Calculated properties

ScAg2 (I4/mmm) was studied in PBEsol, where its density of states within about 0.2 eV of the Fermi level equals 0.394 states/eV per atom, its mean Fermi velocity equals 5.187 10⁵ m/s, its Drude plasma energy (mean over directions) equals 4.374 eV, its Drude plasma energy (in the basal plane) equals 4.501 eV, its Drude plasma energy (along c) equals 4.107 eV and its resistivity times mean free path, ρλ (mean over directions) equals 15.93 10⁻¹⁶ Ω m².

Within HSE06@PBE, Cd3ZnS2Se2 (Pm) (+0.75% uniaxial strain along [010]) is found to have a theoretical smallest direct gap of 1.466 eV.

Within mBJ, MgZn2O3 (Imm2) (at 15 GPa) is found to have an electron effective mass of 0.39 electron masses.

Within r2SCAN, FeCo2Pt (Fm-3m) (on the lattice of FeCo2Ge) is found to have a magnetic moment of 1.77 μB per atom.

Within PBE+D3(BJ), In<sub>3</sub>GaSe<sub>4</sub> (No. 156) (-1% uniaxial deformation along [1-100]) is found to have a theoretical band gap of 0.39 eV.

Ga<sub>2</sub>AlN<sub>3</sub> (No. 156) (under +2.25% shear between [1-100] and [0001]) was studied in LDA, where its hole mass (harmonic mean over directions) equals 0.453 m_e.

IrRh2 (P-3m1) (-2.4% biaxial strain in the (0001) plane) was studied in optB88-vdW, where its density of states within about 0.2 eV of the Fermi level equals 1.181 states/eV per atom.

SnWO<sub>5</sub> (No. 6) (-0.5% equibiaxial strain in (001)) was studied in PBE, where its theoretical smallest direct gap equals 0.821 eV.

Within PBE, Ba<sub>2</sub>CoNiSe<sub>4</sub> (No. 99) is found to have a density of 5.995 g/cm³, a mean distance to the nearest neighbour of 2.624 Å, a lattice constant a of 4.585 Å, a lattice constant c of 9.330 Å and a mean distance from the Se site to its first shell of neighbours of 2.435 Å.

BaPd<sub>2</sub>Sb<sub>2</sub> (No. 123) (-2% equibiaxial strain in (001)) was studied in PBEsol, where its volume equals 24.2 Å³ per atom.

InP (No. 187) was studied in GFN1-xTB (tight binding), where its volume equals 20.8 Å³ per atom. When InP (F-43m) is measured, the volume is 25.27 Å³/atom (diffraction).

Within vdW-DF-cx, SbFeO<sub>3</sub> (No. 99) (remark: doubtful) is found to have a hole mass (harmonic mean over directions) of 0.951 m_e.

Within PBEsol, polarite (BiPd) (+1.6% equibiaxial strain in (100)) is found to have a density of states within about 0.4 eV of the Fermi level of 0.454 states/eV per atom, an energy relative to the unstrained cell of 2.454 meV/atom and a mean in-plane stress, positive in tension of 1.184 GPa.

Within PBEsol, TaVS<sub>5</sub> (No. 107) is found to have a volume of 30.9 Å³ per atom.

Within LAK, WMoN (No. 10) is found to have a density of states within about 0.2 eV of the Fermi level of 0.516 states/eV per atom.

Within PBEsol, Ge<sub>3</sub>Sn<sub>2</sub>SiN<sub>8</sub> (No. 6) (+3% uniaxial deformation along [100]) is found to have a volume of 13.5 Å³ per atom.

MoWSb<sub>2</sub> (No. 164) was studied in PBE, where its magnetic moment equals 0.00 μB per atom.

Within MACE-MPA-0 (machine-learned potential), AgCd<sub>2</sub>AlS<sub>4</sub> (No. 31) (+3% equibiaxial strain in (001)) is found to have a volume of 25.0 Å³ per atom.

Within PBEsol, Zr2GeSiS8 (Pmmm) is found to have a volume of 20.7 Å³ per atom.

Si<sub>3</sub>Ge<sub>5</sub> (No. 25) (-1.5% equibiaxial strain in (100)) was studied in PET-OMat-S (machine-learned potential), where its energy relative to the unstrained cell equals 5.363 meV/atom and its mean in-plane stress, positive in tension equals -2.524 GPa.

Within PET-OMAD-S (machine-learned potential), CuGaS<sub>2</sub> (No. 156) (remark: without LO-TO splitting) is found to have a highest zone-center phonon of 381 cm⁻¹. As measured, CuGaS2 (chalcopyrite, I-42d) has a highest zone-centre phonon of 372 cm⁻¹ (Raman spectroscopy).

TaMoSe<sub>3</sub>Te (No. 156) was studied in LDA (remark: doubtful), where its largest spin moment on one atom equals 0.000 μB.

BaSrSi<sub>4</sub> (No. 10) (+1.5% equibiaxial strain in (010)) was studied in LDA, where its theoretical band gap equals 0.00 eV.

Within GLLB-SC, HfZrTi<sub>2</sub>O<sub>8</sub> (No. 8) (under +1.12% shear between [010] and [100]) (remark: doubtful) is found to have a hole mass (harmonic mean over directions) of 6.235 m_e.